Computed values

Calculations on zirconium titanate (I4₁md) (under 12 GPa pressure) with DFT-PBEsol yield a mean electronic dielectric constant ε_∞ of 6.387, a directionally averaged long-wavelength refractive index of 2.527 and a birefringence (n_e − n_o) of 0.140. Measurements on ZrTiO4 (Pbcn) find a refractive index of 2.2 (film, at 500 nm).
Calculations on NbSnPtSe₆ (R3) with PBEsol+DMFT yield a long-time d-shell moment in the paramagnet (maximum over sites) of 0.252 μB, a largest instantaneous d-shell magnetic moment of 1.702 μB and a quasiparticle mass enhancement of 1.131.
With MN15, we obtain for Ga₃Al₂P₄Sb (Imm2) (under biaxial strain of +4.5% in the (001) plane, other dimensions fixed) a computed min. direct gap of 2.647 eV.
Calculations on LaRuIrAsP (C222) with BLYP yield a density of states within about 0.4 eV of the Fermi energy of 0.530 states/eV per atom.
With DD-r²SCANH, we obtain for K₂CdTiO₄ (I4̄) a computed band gap of 6.13 eV.
With PET-OMat-S (machine-learned potential), we obtain for CrGe2 (P6222) a lowest ω_opt(Γ) (< 0 if imaginary) of 102.1 cm⁻¹.
Calculations on ZrMoSi (Pnma) (ε_biax = +2% in the (100) plane) with GAM yield a computed band gap of 0.00 eV.
Calculations on SnSSe (R3m) with SCAN+rVV10 (remark: doubtful: it relaxed to a cell whose proportions differ from the given one's by over 8%) yield a computed min. direct gap of 0.284 eV.
Calculations on Mg₂Cd₂ZnS₅ (P1) (P1 site ordering, fraction of unlike pairs = 60%) with DFT-PBEsol yield a cell volume per atom of 22.7 Å³/atom.
With DFT-PBEsol, we obtain for RbFeF6 (R-3) (on the lattice of KFeF6) (remark: doubtful) a hole effective mass (harmonic mean over directions) of 5.656 m_e.
Calculations on mercury(II) telluride (P6₃/mmc) (under 0.5 GPa pressure) with WC yield a density of states within about 0.2 eV of the Fermi energy of 0.522 states/eV per atom.
With PBEsol+D3, we obtain for C₃H₂₀N₄O₁₀ (Fmm2) (under 3 GPa pressure) a CBM effective mass of 1.74 m_e.
With BEEF-vdW, we obtain for Y₂Pt₄PbGa (P312) a density of states within about 0.4 eV of the Fermi energy of 0.492 states/eV per atom.
With DFT-PBEsol, we obtain for Mg₂Cu₄SiGeS₆Se₂ (Cm) (under 20 GPa pressure) a computed min. direct gap of 0.826 eV.
With MACE-MPA-0 (machine-learned potential), we obtain for Mn₇PdN₂ (P4/mmm) (remark: not the ground state) a bulk modulus B_0 of 152 GPa.
Calculations on Sn₅S₆Te₄ (P3m1) with r²SCAN+D3(BJ) yield a density of states within about 0.4 eV of the Fermi energy of 0.241 states/eV per atom.
Calculations on RuCoSi (P4/nmm) with DFT (LDA) (remark: doubtful) yield a cell volume per atom of 11.7 Å³/atom.
Calculations on Mg₃GaSn₄ (Pmmm) with BEEF-vdW yield a ΔE_f of -0.05 eV/atom.
Calculations on Li₂MnGeSe₄ (I4̄2m) with DFT-PBEsol yield a ΔE_f of -0.64 eV/atom.
With DFT-PBEsol, we obtain for SrCu2SiS4 (P-42c) (at 4.5 GPa) a cell volume per atom of 19.5 Å³/atom.
With DFT (LDA), we obtain for Mn₂NiPd (P4/nmm) (remark: not the ground state; doubtful: it relaxed to a cell whose proportions differ from the given one's by over 8%) a magnetization M of 0.27 Bohr magnetons per atom.
With hybrid DFT (HSE06), we obtain for CdHgZn₆Te₈ (Cm) ([010] axis strained uniaxially by -3%) a computed min. direct gap of 1.401 eV.
With HLE16, we obtain for LiLa₂RuO₆ (C2/m) (ε_biax = -3.6% in the (001) plane) a maximum atom-resolved spin moment of 2.028 μB. Measurements on unstrained LiLa2RuO6 (P21/c) find an ordered moment of 2.2 μB (powder, for Ru, neutron diffraction).
Calculations on Pt₃Si (C2/m) (ε_biax = +1.5% in the (001) plane) with CHGNet 0.3.0 (machine-learned potential) yield a strain-induced change in total energy of 1.003 meV atom⁻¹ and an avg. in-plane stress (+ = tension) of 1.072 GPa.